{"compound": "C6H10Cl4N4Pt", "space_group": "P-1", "method": "r2SCAN+rVV10", "calculated minimum direct band gap [eV]": 2.695}
{"compound": "YLuH2O2S2", "space_group": "Pm", "system": "(001) biaxial strain, ε_∥ = +2.4%, ε_⊥ = 0", "method": "DSH", "calculated minimum direct band gap [eV]": 5.071, "median photon energy of the optical transitions [eV]": 8.847}
{"compound": "h-tungstic oxide", "space_group": "P6/mmm", "system": "+1.12% [1-100]/[0001] shear strain", "measured": "unstrained WO3 (P21/c): smallest direct gap 3.5 eV (direct optical gap, photoelectrochemical)", "method": "HSE06", "calculated minimum direct band gap [eV]": 2.505, "total energy per atom referenced to zero strain [meV atom⁻¹]": 0.403, "shearing stress [GPa]": 0.751}
{"compound": "beta-gallium(II) selenide", "space_group": "P6_3/mmc", "system": "+1% [11-20] uniaxial strain", "measured": "unstrained GaSe (P63/mmc): smallest direct gap 1.97 eV (powder, diffuse reflectance)", "method": "SCAN0", "calculated minimum direct band gap [eV]": 2.679}
{"compound": "Bi3SbV4O16", "space_group": "P2", "system": "(100)-plane biaxial strain: +0.8%", "method": "HSE06", "calculated minimum direct band gap [eV]": 3.043}
{"compound": "Ba2CdBi2", "space_group": "Cmc21", "method": "SOGGA11", "calculated minimum direct band gap [eV]": 0.296}
{"compound": "CaNb2S6", "space_group": "C2/m", "system": "-1% [100] uniaxial strain", "method": "N12-SX", "calculated minimum direct band gap [eV]": 1.973}
{"compound": "Mn2RuC6As6", "space_group": "P-31m", "method": "HSE06", "remark": "not the ground state", "calculated minimum direct band gap [eV]": 1.155, "largest local magnetic moment (spin contribution) [μB]": 4.302}
{"compound": "Cs2LiAlH6", "space_group": "Fm-3m", "method": "HSE06", "calculated minimum direct band gap [eV]": 3.610, "hole effective mass (harmonic mean over directions) [mₑ]": 0.788, "median photon energy of the optical transitions [eV]": 8.059}
{"compound": "Ruddlesden-Popper distrontium stannate", "space_group": "I4/mmm", "system": "under 6 GPa", "measured": "Sr2SnO4 (Cmce) at ambient pressure: optical gap 4.6 eV (roughly, at an unstated temperature, by optical absorption)", "method": "PBEsol+D3(BJ)", "calculated minimum direct band gap [eV]": 3.633}
{"compound": "ZrTi2Pt3Si3", "space_group": "P3m1", "system": "(0001)-plane biaxial strain: +2%", "method": "r2SCAN", "calculated minimum direct band gap [eV]": 1.621}
{"compound": "Cs2Li2NiPdSe4", "space_group": "Pmm2", "method": "HSE06", "calculated minimum direct band gap [eV]": 2.234, "hole effective mass (harmonic mean over directions) [mₑ]": 0.977}